Calculated properties

## zinc blende MgTe
MACE-MPA-0 (machine-learned potential) results
volume: 34.1 Å³ per atom
expt.: MgTe (P63mc): volume = 33.00 Å³/atom (diffraction)

## MgAl2SnO6 [No. 155], pressure: 4 GPa
SCAN results
calculated band gap: 2.26 eV

## WCrTe4 [No. 187], ε_biax = +2.4% in the (0001) plane, all other strains zero
rev-vdW-DF2 results
density of states within about 0.2 eV of the Fermi level: 0.390 states/eV per atom
spin polarisation near the Fermi level: 79.30 %
largest spin moment on one atom: 2.395 μB
energy relative to the unstrained cell: 11.15 meV/atom
mean in-plane stress, positive in tension: 2.796 GPa

## PbWS3Se [No. 156], pressure: 3 GPa
PBE results
density of states within about 0.2 eV of the Fermi level: 0.588 states/eV per atom

## W2TaReS8 [No. 187], uniaxial [11-20] strain of -2%
PBE+D3(BJ) results
lattice constant c: 23.92 Å
density: 7.840 g/cm³
mean distance to the nearest neighbour: 2.408 Å
shortest distance from W to its first shell of neighbours: 2.406 Å
longest distance from W to its first shell of neighbours: 2.428 Å
mean transverse strain: 0.416 %

## Sc2BiSbSe4Te2, two-dimensional crystal, biaxially strained in plane by +2%
PBE results
remark: doubtful
ionization potential: 4.70 eV

## γ-GaSe [No. 160], +0.75% isotropic strain within the (0001) plane
rVV10 results
calculated smallest direct gap: 0.149 eV
expt.: unstrained GaSe (R3m): band gap = 2.0 eV

## pyrochlore La2Sn2O7, constrained to the La2Pt2O7 lattice
PBEsol results
mean electron effective mass: 0.38 electron masses

## AgCuSn [I4/mmm]
PBEsol results
bulk modulus: 100 GPa

## Cd2HfZrO6 [No. 87]
vdW-DF-cx results
calculated smallest direct gap: 1.174 eV

## orthorhombic Sb2Se3 [Pnma], -1.5% biaxial strain in the (100) plane
MACE-MPA-0+D3(BJ) (machine-learned potential) results
volume: 27.0 Å³ per atom
expt.: unstrained Sb2Se3 (Pnma): volume = 27.09 Å³/atom (diffraction)

## ordered Zr0.5Ti0.5Si [No. 31], uniaxial [001] strain of -2%
PET-MAD-S 1.6 (machine-learned potential) results
energy relative to the unstrained cell: 5.427 meV/atom
uniaxial stress, positive in tension: -5.349 GPa